{"formula": "Al2SiS", "sg": "I-42d", "xc": "MS2", "calculated band gap [eV]": 1.5}
{"formula": "BaPdO₃", "sg": "P6₃mc", "xc": "DSH", "calculated band gap [eV]": 4.8}
{"formula": "rock-salt TaC", "xc": "DFT-HSE06", "calculated band gap [eV]": 0.0}
{"formula": "FrRuF₆", "sg": "R-3", "xc": "MS-PBEl", "calculated band gap [eV]": 1.9}
{"formula": "WMo", "sg": "P21/m", "xc": "LDA (VWN)", "calculated band gap [eV]": 0.0}
{"formula": "TiAg₂In", "sg": "P4mm", "xc": "DFT (LDA)", "calculated band gap [eV]": 0.0}
{"formula": "NaLiTa₂S₄", "sg": "P-3m1", "xc": "TPSS", "calculated band gap [eV]": 0.6}
{"formula": "Ba2Rh", "sg": "P63mc", "xc": "r2SCAN+SOC", "calculated band gap [eV]": 0.0}
{"formula": "Cu₂CaGeS₂Te₂", "sg": "Fmm2", "xc": "HISS", "calculated band gap [eV]": 2.3}
{"formula": "Ga₂NAs", "sg": "P3m1", "xc": "LAK", "calculated band gap [eV]": 0.0}
{"formula": "Ga2Te5", "sg": "I4/m", "case": "-1.2% uniaxial strain along [001]", "xc": "DD-r2SCANH+SOC", "calculated band gap [eV]": 1.6, "experiment": "Ga2Te5 (I4/m): smallest direct gap 1.36 eV (film, optical absorption corrected for scattering)"}
{"formula": "Mg₃Zn₂O₅", "sg": "I4/mmm", "case": "under +1.8% shear between [001] and [100]", "xc": "DFT-r2SCAN", "calculated band gap [eV]": 2.9}
{"formula": "L12 Ni₃Pd", "xc": "DFT-HSE06", "calculated band gap [eV]": 0.0}
{"formula": "Cd4ZnS4Te", "sg": "I-4m2", "xc": "DFT-HSE06", "calculated band gap [eV]": 1.3}
{"formula": "Ga₂Al₄P₃Bi₃", "sg": "P-4m2", "case": "using the Ga₂Al₄P₃Sb₃ cell parameters", "xc": "SOGGA", "calculated band gap [eV]": 0.0}
{"formula": "CsKScInCl₆", "sg": "R3", "xc": "DFT-r2SCAN", "calculated band gap [eV]": 3.0}